Calculated properties

[optPBE-vdW] orthorhombic InGaAsSb (P2221, #17) (remark: doubtful: it includes the strain energy of another functional's geometry): formation energy = -0.15 eV/atom
[OFR2] orthorhombic BaCaTi2O6 (Pmm2, #25): theoretical band gap = 2.38 eV
[PBEsol+D3(BJ)] rhombohedral Bi3Se4 (R-3m, #166), phosphorus incorporated on the selenium sublattice (P_Se) (6-fold site), sublattice concentration 1/16 (remark: doubtful: it includes the strain energy of another functional's geometry): substitution energy = 0.46 eV
[BLYP] ZnMoO4 (P2/c), Rh substituting for Mo, 1 in 4 (remark: doubtful): theoretical widest gap near the Fermi level = 0.987 eV [measured: undoped ZnMoO4 (wolframite, P2/c): band gap 3.22 eV]
[SevenNet-l3i5 (machine-learned potential)] tetragonal Fe4Ge (I4/m, #87) (remark: doubtful: it relaxed to a cell whose proportions differ from the given one's by over 8%): bulk modulus = 133 GPa
[r2SCAN+SOC] SrPt3Ga2 (P6/mmm): density of states within about 0.4 eV of the Fermi level = 0.286 states/eV per atom
[DFT-PBEsol] Cu8Al, (100) thin film, slab thickness ca. 8 Å, Miller indices {110} in the underlying cubic lattice, Co substitution at the outermost Cu positions: magnetic moment = 0.51 μB/atom
[DFT-r2SCAN] rhombohedral Fe2Ir3 (R-3m, #166), (0001) face, film 10.6 angstroms in thickness: mean distance to the nearest neighbour = 2.580 Å, distance between the film's outermost nuclei = 8.354 Å, shortest distance between two atoms = 2.562 Å
[HISS] orthorhombic InGa2Sb3 (Cmc21, #36): theoretical band gap = 0.75 eV
[DFT-PBEsol] monoclinic Ba4SbS2 (P21/m, #11), neutral barium self-interstitial (Ba_i), calculated in a cell of 28 atoms: density of states within about 0.4 eV of the Fermi level = 0.600 states/eV per atom
[DFT-PBEsol] Mg2NbSb3 (Cmcm): reflectance at 589 nm = 53.01 %, extinction coefficient at 589 nm = 3.095, refractive index at 193 nm = 0.918, extinction coefficient at 193 nm = 2.412
[HSE12s] tetragonal CeRu2P2 (I4/mmm, #139), neutral ruthenium vacancy (V_Ru), calculated in a cell of 25 atoms: density of states within about 0.4 eV of the Fermi level = 0.461 states/eV per atom
[OFR2] orthorhombic Ge3Se2S (Amm2, #38): theoretical band gap = 0.00 eV
[DFT-HSE06] Nb2WTiSi4 (Pmm2): density of states within about 0.4 eV of the Fermi level = 0.362 states/eV per atom
[DD-RSH-CAM] orthorhombic nickel orthovanadate (Ni3V2O8) (Cmce, #64), bismuth incorporated on the nickel sublattice (Bi_Ni) (site 1 of 2), sublattice concentration 1/6: theoretical widest gap near the Fermi level = 1.647 eV, theoretical gap between filled and empty levels = 0.416 eV, net spin moment of the cell = 9 μB, largest spin moment on one atom = 1.846 μB [measured: undoped Ni3V2O8 (Kagome staircase, Cmce): band gap 2.29 eV (single crystal, 300 K, optical absorption)]
[DFT-r2SCAN] monoclinic Ge3Te4 (C2/m, #12), (001) face, film 12.4 angstroms in thickness: surface energy = 0.11 J/m2